Calculated properties

Ga2Au2SeTe3 (No. 42) | GGA-PBEsol | computed band gap Eg 0.00 eV
AlGa (No. 166), +4.5% shear strain between [1-100] and [0001] | GGA-PBE | density of states N(E) averaged over approximately EF ± 0.2 eV 0.410 states/eV per atom | average electron speed at the Fermi level 14.22 10⁵ m/s | energy relative to the unstrained structure 0.733 meV atom⁻¹ | shear stress τ 0.052 GPa
2H-WSe2 | MACE-MPA-0+D3(BJ) (machine-learned potential) | cell volume per atom 20.6 Å^3/atom [experiment: volume 20.26 Å³/atom (diffraction)]
Ge3SiO8 (No. 12), -1.6% uniaxial strain along [001] | r²SCAN | computed band gap Eg 3.18 eV
Ga2MnSiO6 (No. 187), at 9 GPa | TPSS | magnetic moment 0.43 μB per atom
VMoS2Se2 (No. 156) | PBE+D3(BJ) | lattice parameter a 3.213 Å | c-axis lattice parameter 12.14 Å | calculated density 5.643 g/cm^3 | average nearest-neighbour interatomic distance 2.413 Å
AuI (No. 138) | GW (G0W0@PBE) | computed lowest direct band-gap energy E_dir 2.700 eV
SnCuNi2 (No. 216) | GGA-PBEsol (remark: without LO-TO splitting) | highest-frequency Γ mode without LO–TO splitting 228 1/cm
wurtzite CdSe (No. 186) | r²SCAN | cell volume per atom 29.0 Å^3/atom [experiment: volume 28.05 Å³/atom (diffraction)]
Co3Ni (Pm-3m) | GGA-PBEsol | ΔHf 0.00 eV per atom
rock-salt NbC (Fm-3m), at 4.5 GPa | BLYP | density of states N(E) averaged over approximately EF ± 0.2 eV 0.391 states/eV per atom | average electron speed at the Fermi level 7.647 10⁵ m/s | free-carrier plasma energy averaged over all directions 7.232 eV | direction-averaged resistivity scaling figure of merit (ρ0λ) 7.293 10⁻¹⁶ Ω m²
Ag8O3S (P-42m) | GGA-PBE (remark: doubtful: the gap is so narrow that the bands may be inverted) | hole effective mass (harmonic mean over directions) 0.461 mₑ